{"compound": "SbAsO4", "system": "point defect Cl_O (site 3 of 3) in a sheet, 1 in every 16 substituted", "method": "PBEsol+D3", "total magnetic moment per cell [μB]": 1, "maximum local spin moment [μB]": 0.320}
{"compound": "η-TiNi3", "space_group": "P63/mmc", "system": "(0001) surface, 14.6 Å film", "method": "DFT-PBE", "average distance from each atom to its closest neighbor [Å]": 2.488, "slab thickness between the outermost nuclei [Å]": 12.43, "smallest interatomic separation [Å]": 2.443}
{"compound": "MnBi2Te4", "space_group": "R-3m", "system": "sheet, 2 layers", "method": "PBE+U", "calculated bandgap [eV]": 0.61, "measured": "MnBi2Te4 (R-3m): band gap = 0.06 eV (film, 2 layers, 7 eV laser ARPES)"}
{"compound": "SnSSe", "space_group": "P63mc", "system": "2D sheet, 4-layer slab", "method": "MS2", "remark": "doubtful", "EA [eV]": 5.86}
{"compound": "GeSiO4", "space_group": "P21/c", "system": "(010) surface, 6.6 Å film", "method": "r2SCAN+D3(BJ)-ATM", "calculated bandgap [eV]": 3.85}
{"compound": "ordered Si0.5Ge2.5N4", "space_group": "R-3m", "method": "GLLB-SC", "calculated bandgap [eV]": 3.74}
{"compound": "TaGe2 (tantalum digermanide)", "space_group": "P6222", "method": "DFT-PBEsol", "cell length a [Å]": 4.943, "c-axis length [Å]": 6.739, "mass per unit volume [g/cm³]": 11.39, "average distance from each atom to its closest neighbor [Å]": 2.655, "smallest interatomic separation [Å]": 2.649, "measured": "a = 4.943 Å (CrSi2 type), density = 11.28 g/cm³ (CrSi2 type, pycnometric)"}
{"compound": "1T-titanium diselenide", "system": "point defect Al_Ti, 1 in every 9 substituted", "method": "GFN1-xTB (tight binding)", "remark": "doubtful: it relaxed to a cell whose proportions differ from the given one's by over 8%", "density of states within about 0.4 eV of the Fermi energy [states/eV per atom]": 0.929}